{"compound": "cubic diamond (C)", "method": "LAK", "remark": "without LO-TO splitting", "maximum zone-center phonon frequency (no LO-TO splitting) [cm⁻¹]": 1341, "measured": "highest zone-centre phonon = 1332 cm⁻¹ (diamond, single crystal, Raman)"}
{"compound": "rock-salt YP", "space_group": "Fm-3m, no. 225", "method": "GGA-PBE", "remark": "without LO-TO splitting", "maximum zone-center phonon frequency (no LO-TO splitting) [cm⁻¹]": 239}
{"compound": "cubic AlN", "space_group": "Fm-3m, no. 225", "system": "(001)-plane biaxial strain: -2%", "method": "GGA-PBE", "remark": "without LO-TO splitting", "maximum zone-center phonon frequency (no LO-TO splitting) [cm⁻¹]": 523, "measured": "AlN (F-43m): highest zone-centre phonon = 646 cm⁻¹ (film, infrared spectroscopic ellipsometry)"}
{"compound": "orthorhombic Ti2HfN3", "space_group": "Immm, no. 71", "method": "SevenNet-0 (machine-learned potential)", "remark": "without LO-TO splitting", "maximum zone-center phonon frequency (no LO-TO splitting) [cm⁻¹]": 500}
{"compound": "hcp Sc", "space_group": "P63/mmc", "system": "at 3 GPa", "method": "GGA-PBE", "remark": "without LO-TO splitting", "maximum zone-center phonon frequency (no LO-TO splitting) [cm⁻¹]": 247, "measured": "Sc (P63/mmc) at ambient pressure: highest zone-centre phonon = 230.5 cm⁻¹ (inelastic neutron scattering)"}
{"compound": "hexagonal Ca4MnS5", "space_group": "P-6m2, no. 187", "method": "SevenNet-l3i5 (machine-learned potential)", "remark": "without LO-TO splitting", "maximum zone-center phonon frequency (no LO-TO splitting) [cm⁻¹]": 354}
{"compound": "rhombohedral SnCdS2", "space_group": "R3m, no. 160", "method": "PBE+D3(BJ)", "remark": "without LO-TO splitting", "maximum zone-center phonon frequency (no LO-TO splitting) [cm⁻¹]": 297}
{"compound": "hexagonal AlGaInAs3", "space_group": "P6_3mc, no. 186", "method": "GGA-PBEsol", "remark": "without LO-TO splitting", "maximum zone-center phonon frequency (no LO-TO splitting) [cm⁻¹]": 361}
{"compound": "Cu3Au-type Pt3Ti", "system": "(001)-plane biaxial strain: -2.4%", "method": "r2SCAN meta-GGA", "remark": "without LO-TO splitting", "maximum zone-center phonon frequency (no LO-TO splitting) [cm⁻¹]": 194}
{"compound": "trigonal Ti2ZrPb3O9", "space_group": "P-3m1, no. 164", "method": "MACE-MPA-0 (machine-learned potential)", "remark": "without LO-TO splitting", "maximum zone-center phonon frequency (no LO-TO splitting) [cm⁻¹]": 799}
{"compound": "rhombohedral Al2PSb", "space_group": "R3m, no. 160", "system": "under 8 GPa", "method": "GGA-PBEsol", "remark": "without LO-TO splitting", "maximum zone-center phonon frequency (no LO-TO splitting) [cm⁻¹]": 464}
{"compound": "hexagonal MoWTe4", "space_group": "P-6m2, no. 187", "system": "uniaxial strain ε = -0.8% along [1-100]", "method": "rVV10", "remark": "without LO-TO splitting", "maximum zone-center phonon frequency (no LO-TO splitting) [cm⁻¹]": 272}
{"compound": "orthorhombic Mo3Ge2Si4", "space_group": "Fmm2, no. 42", "method": "MACE-MPA-0 (machine-learned potential)", "remark": "without LO-TO splitting", "maximum zone-center phonon frequency (no LO-TO splitting) [cm⁻¹]": 366}
{"compound": "trigonal NbBGe2", "space_group": "P3m1, no. 156", "method": "PET-OMat-S (machine-learned potential)", "remark": "without LO-TO splitting", "maximum zone-center phonon frequency (no LO-TO splitting) [cm⁻¹]": 454}
{"compound": "rhombohedral WCa3O6", "space_group": "R-3, no. 148", "system": "under 8 GPa", "method": "GGA-PBEsol", "remark": "without LO-TO splitting", "maximum zone-center phonon frequency (no LO-TO splitting) [cm⁻¹]": 835, "measured": "WCa3O6 (P21/c) at ambient pressure: highest zone-centre phonon = 810 cm⁻¹ (polycrystal, Raman)"}
{"compound": "trigonal Ge3Si", "space_group": "P3m1, no. 156", "method": "PET-OMAD-S (machine-learned potential)", "remark": "without LO-TO splitting", "maximum zone-center phonon frequency (no LO-TO splitting) [cm⁻¹]": 389}
{"compound": "rhombohedral ScNaF4", "space_group": "R-3m, no. 166", "method": "SevenNet-0 (machine-learned potential)", "remark": "without LO-TO splitting", "maximum zone-center phonon frequency (no LO-TO splitting) [cm⁻¹]": 455}
{"compound": "rutile (TiO2)", "system": "+3.6% [110]/[001] shear strain", "method": "PET-OMAD-S+D3(BJ) (machine-learned potential)", "remark": "without LO-TO splitting", "maximum zone-center phonon frequency (no LO-TO splitting) [cm⁻¹]": 801, "measured": "unstrained TiO2 (rutile, P42/mnm): highest zone-centre phonon = 826 cm⁻¹ (single crystal, B2g mode)"}
{"compound": "tetragonal GeO2", "system": "uniaxial strain ε = -0.8% along [100]", "method": "GGA-PBE", "remark": "without LO-TO splitting", "maximum zone-center phonon frequency (no LO-TO splitting) [cm⁻¹]": 790, "measured": "unstrained GeO2 (rutile, P42/mnm): highest zone-centre phonon = 870 cm⁻¹ (B2g Raman)"}
{"compound": "trigonal InRh3Fe2", "space_group": "P-3m1, no. 164", "method": "PET-OMat-S (machine-learned potential)", "remark": "without LO-TO splitting", "maximum zone-center phonon frequency (no LO-TO splitting) [cm⁻¹]": 227}
{"compound": "hexagonal HfEr", "space_group": "P-6m2, no. 187", "method": "PET-OMat-S (machine-learned potential)", "remark": "without LO-TO splitting", "maximum zone-center phonon frequency (no LO-TO splitting) [cm⁻¹]": 98}
{"compound": "trigonal Mg2SiO4", "space_group": "P-3m1, no. 164", "system": "under uniaxial strain of +2% in the [0001] direction, other dimensions fixed", "method": "MACE-MPA-0 (machine-learned potential)", "remark": "without LO-TO splitting", "maximum zone-center phonon frequency (no LO-TO splitting) [cm⁻¹]": 885, "measured": "unstrained Mg2SiO4 (spinel, Fd-3m): highest zone-centre phonon = 837 cm⁻¹ (powder, micro-Raman)"}
{"compound": "rhombohedral Ge4S3Se", "space_group": "R-3m, no. 166", "method": "PET-MAD-S 1.6 (machine-learned potential)", "remark": "without LO-TO splitting", "maximum zone-center phonon frequency (no LO-TO splitting) [cm⁻¹]": 260}
{"compound": "rhombohedral Ge9C", "space_group": "R3m, no. 160", "method": "GGA-PBE", "remark": "without LO-TO splitting", "maximum zone-center phonon frequency (no LO-TO splitting) [cm⁻¹]": 591}